Task: estimate the r2SCAN+rVV10 result for orthorhombic B$_2$AsP (Pna2$_1$).
Answer: volume 12.6 Å³/atom

Task: estimate the r²SCAN result for orthorhombic CoNi$_5$Cu$_5$ZnH$_6$ (Pmmm).
Answer: volume 8.1 Å³/atom

Q: What does HSEsol give for monoclinic Sr$_2$La$_2$NiO$_7$ (C2)?
A: The volume is 13.2 Å³/atom.

Q: What does r2SCAN+U give for monoclinic La$_4$Co$_3$WO$_{12}$ (P2$_1$/c)?
A: The volume is 12.8 Å³/atom.

Q: What does r²SCAN give for HoCo2Si2 (I4/mmm)?
A: The volume is 14.2 Å³/atom.

Q: What does r2SCAN+D4 give for monoclinic ThPaSe$_4$ (P2/m)?
A: The volume is 33.1 Å³/atom.

Q: What does r²SCAN give for tetragonal Mg$_3$Ni$_2$ (P4$_2$/mnm)?
A: The volume is 15.8 Å³/atom.

Task: estimate the r²SCAN result for orthorhombic LaPd$_2$ (Pnma).
Answer: volume 21.5 Å³/atom

Q: What does HSEsol give for rhombohedral sodium hexafluorobismuthate (R$\bar{3}$)?
A: The volume is 17.7 Å³/atom.
In the lab, it shows a volume of 16.36 Å³/atom (diffraction).

Task: estimate the HSEsol result for Mg31GaAsSe31 (R3m).
Answer: volume 25.8 Å³/atom

Task: estimate the r2SCAN+rVV10 result for hexagonal CsGe$_6$Nb$_{24}$Te$_{24}$ (P$\bar{6}$2m).
Answer: volume 28.4 Å³/atom

Q: What does r2SCAN+rVV10 give for monoclinic TaNClF (C2/m)?
A: The volume is 19.2 Å³/atom.

Q: What does r2SCAN+U give for LiBa2OsO6 (Fm-3m)?
A: The volume is 13.3 Å³/atom.
In experiments on LiBa2OsO6 (Fm-3m), the volume is 13.31 Å³/atom (diffraction).

Q: What does r²SCAN give for PrPt3 (Pm-3m)?
A: The volume is 18.5 Å³/atom.

Q: What does r²SCAN give for Cu7BeGe (Cm)?
A: The volume is 11.5 Å³/atom.

Q: What does r²SCAN give for cubic NiCu$_6$Zn$_8$ (Pm$\bar{3}$m)?
A: The volume is 12.9 Å³/atom.

Task: estimate the DFT-LDA result for Ir2TaAl (I4/mmm).
Answer: volume 14.5 Å³/atom

Q: What does r²SCAN give for rhombohedral Mo$_3$Te$_4$ (R$\bar{3}$)?
A: The volume is 26.4 Å³/atom.
Experimentally, it has a volume of 24.94 Å³/atom (293 K, diffraction).

Task: estimate the r²SCAN result for monoclinic Ti$_4$N$_5$ (C2/m).
Answer: volume 10.3 Å³/atom

Task: estimate the r²SCAN result for ZrNiSi2 (P4/nmm).
Answer: volume 15.2 Å³/atom

Task: estimate the r²SCAN result for rhombohedral Hf$_2$W$_3$Ru (R$\bar{3}$m).
Answer: volume 17.7 Å³/atom

Q: What does r²SCAN give for BaTh4(AsO4)6 (C2)?
A: The volume is 15.0 Å³/atom.

Task: estimate the r²SCAN result for tetragonal strontium fluoroberyllate (I4$_1$/a).
Answer: volume 12.3 Å³/atom

Task: estimate the r²SCAN result for tetragonal AgCuCdSiSe$_4$ (I$\bar{4}$).
Answer: volume 23.9 Å³/atom